WC gives Rh (space group #225) (under 20 GPa pressure) a density of states within about 0.2 eV of the Fermi level of 1.145 states/eV per atom and a mean Fermi velocity of 6.725 10⁵ m/s.
GGA-PBE predicts that β-brass (CuZn) has a density of states within about 0.2 eV of the Fermi level of 0.244 states/eV per atom, a mean Fermi velocity of 12.91 10⁵ m/s, a Drude plasma energy (mean over directions) of 9.763 eV and a resistivity times mean free path, ρλ (mean over directions) of 7.029 10⁻¹⁶ Ω m².
PBEsol+D3(BJ) predicts that InAlSi (space group F-43m) has a density of states within about 0.2 eV of the Fermi level of 0.251 states/eV per atom and a mean Fermi velocity of 9.710 10⁵ m/s.
GGA-PBEsol predicts that LaGa2 (space group P6/mmm) (on the lattice of YGa2) has a density of states within about 0.2 eV of the Fermi level of 0.642 states/eV per atom and a mean Fermi velocity of 4.217 10⁵ m/s.
GGA-PBE gives Y2C (space group R-3m) (+1.5% biaxial strain in the (0001) plane) a density of states within about 0.2 eV of the Fermi level of 0.959 states/eV per atom, a mean Fermi velocity of 2.073 10⁵ m/s, an energy relative to the unstrained cell of 5.755 meV/atom and a mean in-plane stress, positive in tension of 2.604 GPa.
r2SCAN meta-GGA gives δ-Al3Ni2 (space group #164) a density of states within about 0.2 eV of the Fermi level of 0.235 states/eV per atom.
r2SCAN meta-GGA predicts that Co2ZrSi2 (space group I4/mmm) has a density of states within about 0.2 eV of the Fermi level of 0.434 states/eV per atom.
r2SCAN meta-GGA gives α-Mg ((10-10) biaxial strain, ε = +4.5%) a density of states within about 0.2 eV of the Fermi level of 0.384 states/eV per atom, a mean Fermi velocity of 9.911 10⁵ m/s, a Drude plasma energy (mean over directions) of 7.628 eV, a resistivity times mean free path, ρλ (mean over directions) of 10.38 10⁻¹⁶ Ω m² and a mean in-plane stress, positive in tension of 2.615 GPa.
GGA-PBEsol predicts that rhombohedral Bi (under 2 GPa pressure) (remark: doubtful) has a density of states within about 0.2 eV of the Fermi level of 0.065 states/eV per atom.
GGA-PBEsol predicts that Ta2Mo3 (space group R-3m) has a density of states within about 0.2 eV of the Fermi level of 0.481 states/eV per atom, a shear modulus (Hill average) of 104.2 GPa, a Young's modulus (Hill average) of 274.9 GPa, an elastic constant C11 of 390.7 GPa, an elastic constant C12 of 177.0 GPa and an elastic constant C13 of 198.9 GPa.
GGA-PBE predicts that MoZrTiN3 (space group #107) (using the HfZrTiN3 cell parameters) has a density of states within about 0.2 eV of the Fermi level of 0.499 states/eV per atom.
GGA-PBEsol predicts that rock-salt NbC ((001) biaxial strain, ε = +1%) has a density of states within about 0.2 eV of the Fermi level of 0.367 states/eV per atom, a mean Fermi velocity of 8.097 10⁵ m/s, a Drude plasma energy (mean over directions) of 7.468 eV, a Drude plasma energy (in the basal plane) of 7.466 eV, a Drude plasma energy (along c) of 7.473 eV and a resistivity times mean free path, ρλ (mean over directions) of 7.197 10⁻¹⁶ Ω m².
GGA-PBE predicts that B2 ScCu (space group Pm-3m) (on the lattice of ScPt) has a density of states within about 0.2 eV of the Fermi level of 0.689 states/eV per atom.
GGA-PBE predicts that γ-CuTi-type TiAg (remark: doubtful) has a density of states within about 0.2 eV of the Fermi level of 0.508 states/eV per atom and a mean Fermi velocity of 3.575 10⁵ m/s.
DFT-LDA predicts that gamma-TiAl (uniaxial [110] strain of -2.4%) has a density of states within about 0.2 eV of the Fermi level of 0.905 states/eV per atom, a mean Fermi velocity of 3.741 10⁵ m/s, a Drude plasma energy (mean over directions) of 5.144 eV, a resistivity times mean free path, ρλ (mean over directions) of 8.072 10⁻¹⁶ Ω m², an energy relative to the unstrained cell of 2.380 meV/atom and a uniaxial stress, positive in tension of -2.035 GPa.
GGA-PBEsol gives bcc V a density of states within about 0.2 eV of the Fermi level of 1.708 states/eV per atom, a mean Fermi velocity of 4.102 10⁵ m/s, a Drude plasma energy (mean over directions) of 8.446 eV and a resistivity times mean free path, ρλ (mean over directions) of 3.358 10⁻¹⁶ Ω m². Experiment gives it a plasma energy of 5.16 eV (Drude fit by eye to infrared optical constants).
PW91 predicts that Ti2InB (space group #194) has a density of states within about 0.2 eV of the Fermi level of 0.609 states/eV per atom.
DFT-LDA predicts that TiN (space group #225) (using the TiC cell parameters) has a density of states within about 0.2 eV of the Fermi level of 0.430 states/eV per atom, a mean Fermi velocity of 6.958 10⁵ m/s, a shear modulus (Hill average) of 179.2 GPa, a Young's modulus (Hill average) of 431.8 GPa, an elastic constant C11 of 513.5 GPa and an elastic constant C12 of 108.6 GPa. When unstrained TiN (Fm-3m) is measured, the Young's modulus is 450 GPa (298 K). When unstrained TiN (cubic, Fm-3m) is measured, the shear modulus is 192 GPa, the C11 is 625 GPa and the C12 is 165 GPa.
GGA-PBE gives CaIr2 (space group #227) (using the SrIr2 cell parameters) a density of states within about 0.2 eV of the Fermi level of 1.070 states/eV per atom.
DFT-LDA gives Li2AgAl (space group #216) (using the Li2AgIn cell parameters) a density of states within about 0.2 eV of the Fermi level of 0.340 states/eV per atom and a mean Fermi velocity of 9.667 10⁵ m/s.
GGA-PBE gives D022 TaNi3 (space group I4/mmm) a density of states within about 0.2 eV of the Fermi level of 0.373 states/eV per atom and a mean Fermi velocity of 4.383 10⁵ m/s.
GGA-PBEsol gives fcc Ca (space group #225) a density of states within about 0.2 eV of the Fermi level of 1.291 states/eV per atom, a mean Fermi velocity of 3.660 10⁵ m/s, a Drude plasma energy (mean over directions) of 4.109 eV and a resistivity times mean free path, ρλ (mean over directions) of 11.81 10⁻¹⁶ Ω m².
WC predicts that Zr4CN3 (space group #123) has a density of states within about 0.2 eV of the Fermi level of 0.315 states/eV per atom.
r2SCAN meta-GGA gives TaW2 (space group I4/mmm) a density of states within about 0.2 eV of the Fermi level of 0.366 states/eV per atom and a mean Fermi velocity of 8.103 10⁵ m/s.
SCAN gives fcc Cu a density of states within about 0.2 eV of the Fermi level of 0.285 states/eV per atom and a mean Fermi velocity of 11.43 10⁵ m/s.
rVV10 gives B11 ZrAg (under uniaxial strain of +3.6% in the [110] direction, other dimensions fixed) a density of states within about 0.2 eV of the Fermi level of 0.610 states/eV per atom, a mean Fermi velocity of 4.389 10⁵ m/s, an energy relative to the unstrained cell of 13.88 meV/atom and a uniaxial stress, positive in tension of 5.817 GPa.
DFT-LDA gives MoRu5 (space group #187) a density of states within about 0.2 eV of the Fermi level of 0.907 states/eV per atom.
DFT-LDA gives YTl (space group Pm-3m) (on the lattice of MgTl) a density of states within about 0.2 eV of the Fermi level of 0.580 states/eV per atom and a mean Fermi velocity of 3.160 10⁵ m/s.
GGA-PBEsol predicts that L12 AuCu3 (space group Pm-3m) has a density of states within about 0.2 eV of the Fermi level of 0.293 states/eV per atom, a mean Fermi velocity of 8.555 10⁵ m/s, a shear modulus (Hill average) of 56.27 GPa, a Young's modulus (Hill average) of 152.1 GPa, an elastic constant C11 of 215.4 GPa and an elastic constant C12 of 149.0 GPa. As measured, it has a C11 of 187 GPa (L1_2, single crystal, 298 K) and a C12 of 138.3 GPa (fcc, single crystal, ordered). As measured, AuCu3 (fcc, Fm-3m) has a Young's modulus of 114.74 GPa (polycrystal).
GGA-PBEsol predicts that cubic TiC ((110) biaxial strain, ε = +0.8%) has a density of states within about 0.2 eV of the Fermi level of 0.151 states/eV per atom, a mean Fermi velocity of 5.545 10⁵ m/s, a Drude plasma energy (mean over directions) of 3.567 eV, a resistivity times mean free path, ρλ (mean over directions) of 23.94 10⁻¹⁶ Ω m², an energy relative to the unstrained cell of 2.194 meV/atom and a mean in-plane stress, positive in tension of 4.409 GPa.
GGA-PBE gives ordered MoAs0.5P0.5 (space group #187) a density of states within about 0.2 eV of the Fermi level of 0.428 states/eV per atom and a mean Fermi velocity of 5.742 10⁵ m/s.
WC predicts that HfTaCN (space group #156) has a density of states within about 0.2 eV of the Fermi level of 0.197 states/eV per atom and a mean Fermi velocity of 4.994 10⁵ m/s.